When ordered Ge₀.₂₅Si₀.₇₅ (Cm) (-1% [001] uniaxial strain) is calculated with PBE, the calculated smallest direct gap is 0.418 eV.
We ran PBEsol on AgMgBO₃ (C2/c) (fixed NaMgBO₃ cell) and found that its lowest optical phonon at the zone centre (negative if imaginary) is -182.3 cm⁻¹, its mean electronic relative permittivity is 4.047 and its long-wavelength refractive index (mean over directions) is 2.012.
We ran PBEsol on magnesium tin nitride (MgSnN₂) (R3̄m) and found that its bulk modulus is 170 GPa.
We ran PBE on Sn₃Ge₂SiN₈ (Pm) (under uniaxial strain of +1.5% in the [100] direction, other dimensions fixed) and found that its energy relative to the unstrained cell is 1.543 meV/atom and its uniaxial stress, positive in tension is 2.540 GPa.
We ran r2SCAN+D4 on a free-standing 2D crystal of InSb₃Se₆ and found that its calculated smallest direct gap is 1.201 eV.
We ran PBEsol on NiCu₅ (C2/m) ((001)-plane biaxial strain: -2.25%, cell clamped out of plane) and found that its mean distance to the nearest neighbour is 2.445 Å, its shortest distance from Ni to its first shell of neighbours is 2.450 Å and its longest distance from Ni to its first shell of neighbours is 2.496 Å.
When Ni6BSi2 (P-62m) (+1.6% uniaxial strain along [0001]) is calculated with PBEsol, the lattice constant a is 6.040 Å, the lattice constant c is 2.849 Å, the density is 7.731 g/cm³, the mean distance to the nearest neighbour is 2.212 Å, the shortest distance from Ni to its first shell of neighbours is 2.054 Å and the longest distance from Ni to its first shell of neighbours is 2.849 Å. Measurements on unstrained Ni6BSi2 (Fe2P type, P-62m) find a = 6.105, c = 2.895 Å.
When PbSn₄Te₅ (I4/mmm) (+3% [100] uniaxial strain) is calculated with PBE, the energy relative to the unstrained cell is 4.657 meV/atom and the uniaxial stress, positive in tension is 1.469 GPa.
When Lu₂CrGa₈ (P4/mmm) is calculated with PBE, the lattice constant a is 4.216 Å and the lattice constant c is 11.32 Å.
When PZT 50/50 (Pb₂ZrTiO₆) (P4/mmm) is calculated with PBEsol, the density is 8.219 g/cm³, the mean distance to the nearest neighbour is 2.149 Å, the lattice constant a is 5.685 Å, the lattice constant c is 4.061 Å and the mean distance from the Pb site to its 12 nearest neighbours is 2.853 Å.
When TiMoN₂ (P3m1) ((0001) plane strained biaxially by +1.2%) is calculated with PET-OMat-S (machine-learned potential), the energy relative to the unstrained cell is 4.205 meV/atom and the mean in-plane stress, positive in tension is 5.322 GPa.
We ran PBE on Ta2AsP (Imm2) (-0.75% biaxial strain in the (001) plane) and found that its lattice constant a is 3.353 Å, its lattice constant b is 3.395 Å, its lattice constant c is 11.68 Å, its density is 11.68 g/cm³, its mean distance to the nearest neighbour is 2.553 Å and its shortest distance from As to its first shell of neighbours is 2.602 Å.
We ran WC on cubic potassium tetrahydroborate (F4̄3m) (+1% [110] uniaxial strain) and found that its hole mass (harmonic mean over directions) is 1.481 m_e, its energy relative to the unstrained cell is 0.009 meV/atom and its uniaxial stress, positive in tension is 0.221 GPa.
We ran SevenNet-l3i5 (machine-learned potential) on CdIn₂Se₂Te₂ (C2) (+1.5% [100] uniaxial strain) and found that its volume is 34.3 Å³/atom.
We ran SevenNet-l3i5 (machine-learned potential) on K₂TaNbO₆ (R3m) ((112̄0) plane strained biaxially by -1.5%) and found that its volume is 13.1 Å³/atom.
When layered perovskite distrontium ruthenate (+2% [100] uniaxial strain) is calculated with PBE, the volume is 14.0 Å³/atom. In experiments on unstrained Sr2RuO4 (I4/mmm), the volume is 13.55 Å³/atom (100 K, diffraction).
We ran PBE+D3(BJ) on SnMoS4 (Cm) (-4.5% biaxial strain in the (100) plane) and found that its density of states within about 0.2 eV of the Fermi level is 0.339 states/eV per atom, its energy relative to the unstrained cell is 41.97 meV/atom and its mean in-plane stress, positive in tension is -7.947 GPa.
When hexagonal lanthanum oxysulfide (P3̄m1) (under +4.5% shear between [112̄0] and [11̄00]) is calculated with PBE, the static permittivity is 17.6.
We ran PW91 on ZrVSe₄ (Pc) ((001) plane strained biaxially by -0.8%) and found that its net moment is 0.18 μB/atom.
When Sc2Ge2Te5 (P-3m1) (+3% biaxial strain in the (0001) plane) is calculated with rev-vdW-DF2, the energy relative to the unstrained cell is 12.67 meV/atom and the mean in-plane stress, positive in tension is 2.295 GPa.
When In₂Ga₂Se₃Te (P3m1) is calculated with PET-OMat-S+D3(BJ) (machine-learned potential), the lowest optical phonon at the zone centre (negative if imaginary) is 17.07 cm⁻¹.
When cinnabar mercuric telluride (P3₁21) is calculated with PBEsol, the calculated band gap is 0.32 eV. Experimentally, HgTe (phase not stated) has a band gap of 0.0 eV (zero-gap material).
We ran PBE+rVV10L+U on shandite Co₃Sn₂S₂ ((0001) plane strained biaxially by -1%) and found that its calculated band gap is 0.00 eV. In experiments on unstrained Co3Sn2S2 (R-3m), the band gap is 0 eV (metallic, no gap).
We ran rSCAN on B₂NP (P6̄m2) (under 1.5 GPa) and found that its calculated band gap is 0.58 eV.
We ran PBEsol on a sheet of BiTeCl (remark: without LO-TO splitting) and found that its top optical phonon is 192 cm-1.
We ran PET-MAD-S 1.6 (machine-learned potential) on wurtzite magnesium telluride (under 1.5 GPa) and found that its volume is 32.5 Å³/atom. Experimentally, MgTe (P63mc) at ambient pressure has a volume of 33.00 Å³/atom (diffraction).
We ran SevenNet-0 (machine-learned potential) on Pt2BeGa (Fm-3m) and found that its volume is 13.5 Å³/atom.
We ran MACE-MPA-0 (machine-learned potential) on ordered Ta₀.₂₅Nb₀.₇₅P (R3̄m) and found that its elastic constant C44 is 141.6 GPa, its Poisson's ratio (Hill average) is 0.276, its longitudinal speed of sound in a polycrystal is 5.734 km/s, its transverse speed of sound in a polycrystal is 3.187 km/s and its elastic Debye temperature is 427.5 K.
When Fe₃Co₂Ni (Cmmm) is calculated with PBE, the calculated band gap is 0.00 eV.
We ran HSE06@PBE on Y2GeSiO7 (Cm) (+1.5% biaxial strain in the (010) plane, other dimensions held) and found that its calculated smallest direct gap is 6.015 eV.
When Sc₂CuSnN₄ (P6̄m2) is calculated with PET-OMAD-S (machine-learned potential), the lowest optical phonon at the zone centre (negative if imaginary) is -163.2 cm⁻¹.
We ran HSE06 on B1 lead(II) telluride and found that its calculated band gap is 1.01 eV. As measured, it has a band gap of 0.29 eV (powder, diffuse reflectance).